First-principles data

LDA predicts that Cd₃S₂Se (space group Immm, orthorhombic) (external pressure of 1.5 GPa) has a calculated band-gap energy of 0.00 eV. GW (G0W0@HSE06) predicts that CsGeTlCl₆ (space group P312, trigonal) has a calculated band-gap energy of 3.86 eV. GLLB-SC gives ordered Mg₀.₅Zn₀.₅O (space group R3m, rhombohedral) a calculated band-gap energy of 3.86 eV. When Mg0.5Zn0.5O (alloy, P63mc) is measured, the band gap is 4.5 eV (film). PBEsol predicts that YRh₂NiB (space group P4/mmm, tetragonal) (uniaxially strained by -1% along [100]) has a calculated band-gap energy of 0.00 eV. WC gives ordered Cd₀.₅Zn₀.₅Se (space group P6₃mc, hexagonal) a calculated band-gap energy of 0.52 eV. In experiments on Cd0.5Zn0.5Se (alloy, F-43m), the band gap is 2.1 eV (experimental value quoted from Adachi's 2009 compilation). HSE06 gives CrB-type YSi (+1.5% (100) biaxial strain) a calculated band-gap energy of 0.00 eV. When unstrained YSi (Cmcm) is measured, the band gap is 0 eV (metallic, no gap). B3PW91 predicts that LiVO₃ (space group Cm, monoclinic) has a calculated band-gap energy of 4.53 eV. In experiments on LiVO3 (C2/c), the band gap is 3.1 eV (powder, 295 K, diffuse reflectance). HSE06 predicts that Al3GaO6 (space group Pc) (+1% uniaxial strain along [010]) has a calculated band-gap energy of 6.28 eV. In experiments on Al3GaO6 (alloy, R-3c), the band gap is 7.88 eV (film, XPS energy-loss onset). MS2 gives CaS₂ (space group Immm, orthorhombic) a calculated band-gap energy of 0.85 eV. HSE06 gives zinc blende GaAs (space group F-43m, cubic) (uniaxially strained by +2.4% along [111]) a calculated band-gap energy of 1.16 eV. Measurements on unstrained GaAs (zincblende, F-43m) find a band gap of 1.43 eV. DD-r2SCANH predicts that LiAgCdSiSe₃Te (space group P1, triclinic) has a calculated band-gap energy of 2.17 eV. PBEsol predicts that Mg6AgSn (space group P4/mmm) has a calculated band-gap energy of 0.00 eV. OFR2 gives Sr₂Ir₂CdSi (space group P4mm, tetragonal) a calculated band-gap energy of 0.00 eV. r2SCAN0 predicts that NaAg₃ZrSe₄ (space group P-43m, cubic) has a calculated band-gap energy of 3.05 eV. DD-r2SCANH gives ordered In₀.₂₅Ga₀.₅Al₀.₂₅P (space group P-42m, tetragonal) (+1% (001) biaxial strain, out-of-plane dimension fixed) a calculated band-gap energy of 2.15 eV. PBEsol predicts that Ca₄Bi₆O₁₃ (space group Amm2, orthorhombic) (external pressure of 5 GPa) has a calculated band-gap energy of 1.73 eV. Measurements on Ca4Bi6O13 (Amm2) at ambient pressure find a band gap of 2.82 eV (powder, diffuse reflectance). LDA gives Mn2As (space group P4/nmm) (+3% uniaxial strain along [100]) a calculated band-gap energy of 0.00 eV. HSE06 predicts that TiO₂ (space group Pnma, orthorhombic) has a calculated band-gap energy of 4.07 eV. When TiO2 (phase not stated) is measured, the band gap is 3.1 eV (298 K). HSEsol predicts that AgSn₂ (space group Fm-3m, cubic) (+0.8% (111) biaxial strain) has a calculated band-gap energy of 0.00 eV. HSE06 gives NbHfB₂ (space group Amm2, orthorhombic) (lattice fixed to that of NbWB₂) a calculated band-gap energy of 0.00 eV. HSE06 gives Mg₃Cu₂Pb (space group P4/mmm, tetragonal) a calculated band-gap energy of 0.00 eV. HSE06 gives BaZn2AgSi (space group I4mm) (on the lattice of BaMg2AgSi) a calculated band-gap energy of 0.00 eV. PBE0-1/3 predicts that ordered Mg₀.₂₅Cd₀.₇₅Se₀.₂₅Te₀.₇₅ (space group Pmm2, orthorhombic) (uniaxial ε_[010] = +2%, ε⊥ = 0) has a calculated band-gap energy of 2.85 eV. HISS predicts that MgHg3Te4 (space group P-43m) has a calculated band-gap energy of 1.06 eV. PBEsol gives Pb₄PBiO (space group I4mm, tetragonal) (lattice fixed to that of Ba₄PBiO) a calculated band-gap energy of 0.00 eV. HISS gives Ge₅Si₂C (space group P3m1, trigonal) (uniaxially strained by +0.75% along [11-20]) a calculated band-gap energy of 0.00 eV. r2SCAN+rVV10 gives CaCd2ZnSe4 (space group R3m) a calculated band-gap energy of 1.25 eV. HSE06 gives BaCu₂GeS₃Se (space group P1, triclinic) (+2% (100) biaxial strain, out-of-plane dimension fixed) a calculated band-gap energy of 2.03 eV. MS-PBEl predicts that Ga5AlP4As2 (space group P3m1) has a calculated band-gap energy of 0.71 eV. DD-RSH-CAM predicts that SO3 (space group P21/c) (+1.5% shear strain between [001] and [010]) has a calculated band-gap energy of 10.91 eV. HSE06 gives YInO3 (space group P63/mmc) (on the lattice of LaInO3) a calculated band-gap energy of 3.18 eV. In the lab, unstrained YInO3 (P63cm) shows a band gap of 3.8 eV (powder, diffuse reflectance edge). HSE06 predicts that MgAl₂O₄ spinel (space group Fd-3m, cubic) (uniaxial ε_[111] = -4.5%, ε⊥ = 0) has a calculated band-gap energy of 7.40 eV.